Computed values

Compound, Symmetry, System, measured, Functional, Formation energy from the elements [eV/atom]
CaAg8Zn15Ga8S32, I-4, -, -, r²SCANh, -0.87
CoFe9Mn3, "P1, No. 1", -, -, r2SCAN, 0.05
SnCu8Ge7O8N8, "Cm, No. 8", -, -, r²SCANh, -0.62
Rb2SiSb2, Ibam, -, -, r2SCAN, -0.42
SbSe, "P-3m1, No. 164", -, -, r²SCAN+D4, -0.22
orthorhombic MgGeN2, Pna21, -, -, r²SCAN+rVV10, -0.79
BiY2O, "P4/nmm, No. 129", -, -, r²SCAN+rVV10, -2.18
alpha-BeSO4, -, -, formation enthalpy = -1205.2 kJ/mol (298 K), HSE06, -1.92
FeRe2Ge, "I-4m2, No. 119", -, -, r2SCAN, 0.28
FeMn2Si, "F-43m, No. 216", -, -, PBEsol, -0.39
ordered Mg0.25Zn0.75O, "Pmn21, No. 31", -, -, r2SCAN, -1.95
Ta2Ni4O9, "P-3c1, No. 165", -, -, r²SCAN+U, -2.15
CoFe2Mn, "I4/mmm, No. 139", -, -, r2SCAN, 0.04
Zn3Y4Li, "I4/mmm, No. 139", -, -, r2SCAN, -0.28
Zr2ScN3, "P-3m1, No. 164", -, -, r²SCAN+rVV10, -2.12
HfMgSb, "I4/mmm, No. 139", -, -, r2SCAN, -0.48
2H delafossite CuYO2, -, -, -, r²SCAN+U+rVV10, -2.66
CaCu6Ga6, Immm, -, -, r2SCAN, -0.24
PbAg2GeS4, "Ama2, No. 40", -, "PbAg2GeS4 (phase not stated): formation enthalpy = -303.6 kJ/mol, or -0.3933 eV/atom (298 K, saturated solid solution based on the compound, extrapolated from 240-290 C, EMF)", r2SCAN, -0.41
ordered In2Se2.5S0.5, "C2/m, No. 12", -, -, r2SCAN, -0.62
In2Y4N, "I4/mmm, No. 139", -, -, r²SCAN+rVV10, -0.95
NaGeNbO5, "P21/c, No. 14", -, -, r²SCAN+rVV10, -2.44
AlBaSiH, "P3m1, No. 156", -, -, r2SCAN, -0.55
ZnW56Ti8, "R3m, No. 160", ISPIN = 1, -, r2SCAN, 0.07
NbAlO4, "Pbcn, No. 60", -, -, r2SCAN, -3.07
AlGa2Ti4Ge5, "I-4m2, No. 119", -, -, r2SCAN, -0.45
K2NiF4-type Ca2GeO4, I4/mmm, -, -, r²SCAN+rVV10, -2.78
α-quartz GeO2, "P3121, No. 152", -, "formation enthalpy = -550 kJ/mol (298 K, thermochemical tables)", HSE06, -1.68
CsI4, "P21/c, No. 14", -, -, r²SCAN+rVV10, -0.77
InTl3O6, "R-3, No. 148", -, -, r²SCAN+rVV10, -1.09
Fe2TaB2, "Pmc21, No. 26", -, -, r2SCAN, -0.41
IrCa2, "I4/mcm, No. 140", -, -, r2SCAN, -0.32